Crystal  Symmetry  System  expt.  Functional  Remark  Result
BaNiS2  P4/nmm  -  volume 21.82 Å³/atom (diffraction)  r²SCAN  -  average volume per atom 22 Å³/atom
CsSnAs  P63mc  start: r²SCAN  -  G₀W₀@r2SCAN  -  minimum direct gap from r²SCAN-based G₀W₀ 0.81 eV; energy difference between the lowest direct and fundamental quasiparticle gaps (G₀W₀, r²SCAN starting point) 0.10 eV
SrLaFeTiO6  F-43m  -  -  r2SCAN+U  -  largest local moment 3.97 μ_B; magnetization 0.00 T; ferromagnetic stabilization energy relative to the lowest competing magnetic order -22 meV per magnetic atom
ordered MoSe$_{0.5}$S$_{1.5}$  P2$_1$/m, no. 11  -  MoSe0.5S1.5 (alloy, P63/mmc): optical gap 1.79 eV (1 layer, photoluminescence)  HSE06  -  computed band gap 1.4 eV
BaCu13  Fm-3c  -  -  r2SCAN+rVV10  -  calculated density 8.32 g/cm3; decomposition energy ΔE$_d$ (compound minus competing phases) -2 meV atom⁻¹; cohesive energy (E$_{coh}$) 4.00 eV atom⁻¹; density of states at the Fermi level 0.32 per eV per atom
potassium barium silver oxide (KBaAg$_2$O$_4$)  P4/mmm, no. 123  -  -  r²SCAN  -  weight fraction released as O$_2$ in the first step 3.5 %
BiMnO3  C2/c  -  -  r2SCAN+U fit to orders, mean field  -  mean-field T$_C$ from exchange constants fitted to the energies of magnetic configurations 405 K
β-Li2TiO3  C2/c  -  -  HSE06  -  total magnetic moment per atom 0.0 μB per atom
sodium copper nickel telluride (NaCu$_2$Ni$_2$Te$_3$)  P$\bar{6}$m2, no. 187  -  -  r²SCAN  -  total magnetic moment per atom 0.0 μB per atom
magnesium nickel manganese fluoride (MgNiMnF$_6$)  P4$_2$nm, no. 102  -  -  r2SCAN+U  the magnetic order is undecided  largest local moment 4.25 μ_B; magnetization 0.00 T; ferromagnetic stabilization energy relative to the lowest competing magnetic order -11 meV per magnetic atom
Fe$_3$Se$_5$S  Pmn2$_1$, no. 31  -  -  r²SCAN  -  formation energy from the elements -0.3 eV atom⁻¹
K$_3$W$_2$Cl$_9$ (tripotassium nonachloroditungstate)  R3, no. 146  -  K3W2Cl9 (P63/m): formation enthalpy -2355 kJ/mol (298 K, combustion and solution calorimetry)  r2SCAN+U  -  formation energy from the elements -1.6 eV atom⁻¹
barium silver gold antimonide (Ba$_3$Ag$_2$AuSb$_3$)  Cmcm, no. 63  -  -  PBE  -  average volume per atom 32 Å³/atom
MgHAsO$_4$  P2/c, no. 13  -  -  r2SCAN+D3  -  calculated density 4.63 g/cm3; decomposition energy ΔE$_d$ (compound minus competing phases) 65 meV atom⁻¹
C$_2$NS$_2$Cl$_3$  P$\bar{1}$, no. 2  -  -  r2SCAN+D4  -  formation energy from the elements 0.0 eV atom⁻¹
CaReSiO$_5$  C2/c, no. 15  -  -  r²SCAN  -  largest local moment 1.22 μ_B; magnetization 0.00 T; ferromagnetic stabilization energy relative to the lowest competing magnetic order -244.5 meV per magnetic atom